With HSEsol, we obtain for Zr4AlN2 (Cmcm, #63) a density of states within about 0.4 eV of the Fermi level of 0.325 states/eV per atom.
Experimentally, MnGaGe (P4/nmm) has an ordered moment of 1.66 μB (Cu2Sb type, for Mn, M(I) site). Calculations on MnGaGe (P4/nmm, #129) with r2SCAN meta-GGA yield a density of states within about 0.4 eV of the Fermi level of 0.421 states/eV per atom, a spin polarisation near the Fermi level of 23.22 % and a largest spin moment on one atom of 2.662 μB.
With DFT-LDA, we obtain for ordered Mg2.5Zn0.5Ga2 (P4/mmm, #123) a theoretical band gap of 0.0 eV.
Calculations on As_Te (site 1 of 3) in MgCd5Te6 (P-4m2, #115) (sublattice concentration 1/12) with PBEsol+D3(BJ) (remark: doubtful) yield a net spin moment of the cell of 0.401 μB and a largest spin moment on one atom of 0.082 μB.
With rSCAN, we obtain for Mo_Si in cubic trivanadium silicide (sublattice concentration 1/8) a density of states within about 0.4 eV of the Fermi level of 1.063 states/eV per atom.
Calculations on Ni_Cr[0] in Cr2Ir9Ni (P4/mmm, #123) (simulation box of 48 atoms) with r2SCAN meta-GGA (remark: doubtful) yield a mean outward shift of the defect site's first shell of neighbours of 0.002 Å and a largest shift of a host atom of 0.021 Å.
Calculations on the KInGe2O6 (001) surface (C2/c, #15) (slab thickness = 10.9 Å) with DFT-LDA (remark: doubtful: it includes the strain energy of another functional's geometry) yield a surface energy of 1.2 J/m².
With r2SCAN+D3(BJ), we obtain for S substituting for Te (site 4 of 6) in CdHgTe2 (P3m1) (1 in 24) a substitution energy of 0.0 eV.
With r2SCAN+D3(BJ)-ATM, we obtain for a neutral In vacancy in La3InO3 (C2/m) (28-atom cell, from the pure elements) a defect formation energy of 2.0 eV.
Calculations on Y_Ti in TiCoSi (P31m, #157) (sublattice concentration 1/9) with SCAN+rVV10 yield a density of states within about 0.4 eV of the Fermi level of 0.622 states/eV per atom.
Calculations on Rh2In2Sn (P-3m1, #164) with r2SCAN meta-GGA yield a volume of 19 Å³ per atom.
With r2SCAN meta-GGA, we obtain for the wurtzite indium monobismuthide (11-20) surface (slab thickness = 7.1 Å) an ionization potential of 4.7 eV.
With r2SCAN meta-GGA, we obtain for Mn3Au4 (I4/mmm) (remark: not the ground state) a net moment of 1.8 μB per atom.
With MACE-MPA-0 (machine-learned potential), we obtain for TaTi2Fe (Ama2) (remark: doubtful: it relaxed to a cell whose proportions differ from the given one's by over 8%) a shear modulus (Hill average) of 34.05 GPa, a Young's modulus (Hill average) of 93.93 GPa, a highest zone-centre vibration of the computed cell of 232.1 cm⁻¹, an energy of mixing from Ta3Fe and Ti3Fe in the Pm-3n structure of -1.972 meV/atom, a Poisson's ratio (Hill average) of 0.380 and a longitudinal speed of sound in a polycrystal of 4.410 km/s.
Calculations on ordered YPt5Al1.5Ga0.5 (Amm2, #38) with r2SCAN meta-GGA yield a mean distance from Ga to its 12 nearest neighbours of 2.705 Å.
Calculations on Sn_Ga (next to 2 Al and 3 Ga) in LaGa6Al (P4/mmm, #123) (sublattice concentration 1/24) with SOGGA yield a density of states within about 0.4 eV of the Fermi level of 0.356 states/eV per atom.
With r2SCAN meta-GGA, we obtain for Ga_Ge in Sr3HfGe2O9 (P-3m1, #164) (sublattice concentration 1/6) a largest spin moment on one atom of 0.059 μB.
Calculations on H_i[0] in La3MoO6 (R-3, #148) (simulation box of 40 atoms) with r2SCAN meta-GGA (remark: not the ground state; doubtful: two programs disagree under PBEsol) yield a net spin moment of the cell of 11 μB.
Calculations on Cd_Na in tugtupite (Na4BeAlSi4O12Cl) (sublattice concentration 1/8) with DFT-LDA yield a net spin moment of the cell of 1 μB and a largest spin moment on one atom of 0.174 μB.
Calculations on the Co3CuAl2 (11-20) surface (P3m1, #156) (slab thickness = 7.8 Å) with PET-OMat-S (machine-learned potential) yield a surface energy of 1.7 J/m².
With DFT (PBEsol), we obtain for ZrNb3CN3 (P3m1, #156) a density of states within about 0.2 eV of the Fermi level of 0.417 states/eV per atom, a shear modulus (Hill average) of 165.6 GPa, a Young's modulus (Hill average) of 422.0 GPa, an elastic constant C11 of 551.1 GPa, an elastic constant C12 of 190.0 GPa and an elastic constant C13 of 181.0 GPa.
Calculations on CrFe2Pd8 (C2/m) with HISS (remark: not the ground state) yield a density of states within about 0.4 eV of the Fermi level of 0.263 states/eV per atom, a spin polarisation near the Fermi level of -16.75 % and a largest spin moment on one atom of 3.652 μB.
As measured, bulk LiAlSe2 (Pna21) has a band gap of 3.6 eV (powder, optical band gap). With HSEsol, we obtain for a (110) slab of LiAlSe2 (lithium aluminum diselenide) (I-42d, #122) (slab thickness = 6.2 Å) a theoretical smallest direct gap of 3.289 eV.
Calculations on ordered Al0.125Ga0.875B2 (P6/mmm, #191) with DFT (PBEsol) (remark: doubtful: the cell and its end members may not have kept one structure) yield an energy of mixing from AlB2 and GaB2 in the P6/mmm structure of 4.866 meV/atom.